Calculated properties

MgSnAs2 (space group R3m), +3% uniaxial strain along [0001]; DFT-PBE (remark: doubtful); electronic density of states near the Fermi level (within about 0.2 eV): 0.090 states/eV per atom
BN2Sc (space group P3m1), on the lattice of AlBN2; DFT (LDA); theoretical bandgap energy: 1.62 eV
La4Mn3RuSi4 (space group Pmm2); DFT-PBEsol; electronic density of states near the Fermi level (within about 0.4 eV): 0.839 states/eV per atom; electron spin polarization in an energy window around EF: -41.54 %; maximum site-projected spin moment: 1.989 Bohr magnetons
MnW (space group Pm-3m); DFT (LDA) (remark: not the ground state; doubtful); net spin moment: 0.07 μ_B/atom
L12 Au3Pd; DFT-PBEsol (remark: doubtful); electronic density of states near the Fermi level (within about 0.2 eV): 0.323 states/eV per atom
CdCuO4Sn2 (space group Pm); DFT-PBE; ΔEf: -0.83 eV atom⁻¹
MoSSe3W (space group P3m1), +3% uniaxial strain along [0001]; GFN1-xTB (tight binding) (remark: doubtful: it relaxed to a cell whose proportions differ from the given one's by over 8%); electron effective mass: 0.93 m_0
NaNbS2 (space group P63/mmc), -2.25% biaxial strain in the (0001) plane; revPBE; theoretical bandgap energy: 0.69 eV
fcc Ru; RPBE; average volume per atom: 14.0 Å³ per atom; vs experiment: Ru (P63/mmc): volume 13.57 Å³/atom (diffraction)
BrCu2Sb (space group P3m1), at 2 GPa; DFT (LDA); electronic density of states near the Fermi level (within about 0.4 eV): 0.367 states/eV per atom
Al2Ga3P5 (space group R3m); DFT (LDA); average volume per atom: 19.8 Å³ per atom
Al3GaO6 (space group Pm), +2.4% biaxial strain in the (001) plane, other dimensions held; DFT-PBEsol; strain energy Es: 18.10 meV atom⁻¹; mean in-plane stress σ∥ (positive = tensile): 12.52 GPa